Calculations on Na2TaBiO6 (R3, rhombohedral) (+1.6% biaxial (10-10) strain at constant perpendicular cell length) with DD-r2SCANH yield a theoretical lowest direct bandgap of 3.158 eV. Calculations on K2Li2SnTe4 (C222, orthorhombic) with GGA-PBEsol yield a harmonic mean of the directional hole effective masses of 0.763 m_0, a Hill shear modulus of 3.95 GPa, a VRH Young's modulus of 10.68 GPa, a polycrystalline Poisson's ratio ν (Hill average) of 0.353 and an aggregate compressional wave velocity VP of 2.093 km/s. Calculations on CuSi2P3 (Imm2, orthorhombic) with r²SCAN yield an E_f of -0.27 eV per atom. With vdW-DF3-opt2, we obtain for NaNbO2 (R3m, rhombohedral) an average volume per atom of 11.1 Å³/atom. Experiment gives NaNbO2 (P63/mmc) a volume of 11.01 Å³/atom (diffraction). With rSCAN, we obtain for Cd3HgSb4As3P (R3m, rhombohedral) (remark: doubtful: it includes the strain energy of another functional's geometry) a ΔE_mix vs. R3m Cd3HgSb4As4 and R3m Cd3HgSb4P4 of 3.949 meV/atom. Calculations on AgCs2AlF6 (Fm-3m, cubic) (lattice parameters set to AgTl2AlF6 values) with HSE yield an average nearest-neighbour interatomic distance of 2.132 Å and a Cs-site bond length averaged over the 12 nearest neighbours of 3.056 Å. Calculations on Au2In3 (P-3m1) with MACE-MPA-0 (machine-learned potential) yield an elastic stiffness coefficient c44 of 6.73 GPa, a polycrystalline Poisson's ratio ν (Hill average) of 0.427, an aggregate compressional wave velocity VP of 2.311 km/s, a shear sound speed (polycrystalline) of 0.825 km/s and a θD from the mean sound velocity of 96.74 K. Calculations on Ba2IrO4 (I4/mmm, tetragonal) with HSE12+SOC yield a DOS within ~0.2 eV of EF of 0.161 states/eV per atom.